Simulation summary

r2SCAN+rVV10 run on RuMnCl₆ (C2/m, #12) finished: density of states within about 0.2 eV of the Fermi level = 0.312 states/eV per atom, spin polarisation near the Fermi level = -8.52 %, largest spin moment on one atom = 4.435 μB
vdW-DF2 run on Zr₆GeP₂ (P6̄2m, #189) finished: density of states within about 0.2 eV of the Fermi level = 0.317 states/eV per atom
r2SCAN-L run on CuAu-type PtNi, +1.2% isotropic strain within the (100) plane finished: density of states within about 0.2 eV of the Fermi level = 1.199 states/eV per atom, mean Fermi velocity = 3.590 10⁵ m/s, spin polarisation near the Fermi level = -60.56 %, largest spin moment on one atom = 0.792 μB, energy relative to the unstrained cell = 4.210 meV/atom, mean in-plane stress, positive in tension = 4.053 GPa [experimental value: unstrained Ni0.5Pt0.5 (alloy, Fm-3m): ordered moment = 0.28 μB (for Ni, magnetic diffuse neutron scattering)]
PBEsol run on ordered Sr₀.₅Ca₀.₅As₂ (C2/m, #12) finished: density of states within about 0.2 eV of the Fermi level = 0.378 states/eV per atom